Simulation summary

| formula | space group | case | method | volume per atom [Å³/atom] | observed |
|---|---|---|---|---|---|
| orthorhombic Fe2 Ga1 Ni2 Pb1 Y12 | Immm | - | DFT-r2SCAN | 25.7 | - |
| monoclinic RbFeO$_2$ (rubidium ferrite) | P2$_1$/c | - | r²SCAN+U | 16.9 | RbFeO2 (Pbca): volume = 16.86 Å³/atom (298 K, diffraction) |
| NiMnTi2N4 | P2/c | - | DFT-r2SCAN | 10.4 | - |
| orthorhombic Ge1 Si2 Sn1 | Cmcm | - | DFT-r2SCAN | 22.6 | - |
| orthorhombic B2 Hf5 | Cmmm | - | DFT-r2SCAN | 17.1 | - |
| FeIn2SiSe6 | C2 | - | r²SCAN+rVV10 | 26.5 | - |
| monoclinic Ga2 Ge1 Mg1 O6 | P2$_1$/c | - | DFT-r2SCAN | 10.7 | - |
| rhombohedral B1 Y6 | R$\bar{3}$m | - | DFT-r2SCAN | 30.6 | - |
| orthorhombic Ba2 Cu2 Se3 | Pbam | - | DFT-HSE06 | 26.2 | - |
| orthorhombic In1 N2 Sc2 | Pmmn | spin-restricted | DFT-r2SCAN | 14.5 | - |
| tetragonal C4 Co3 Fe1 Lu4 | P$\bar{4}$m2 | - | DFT-PBEsol | 13.7 | - |
| monoclinic Br2 Ca10 Cl2 Cs5 F21 | C2 | - | DFT-PBEsol | 18.2 | - |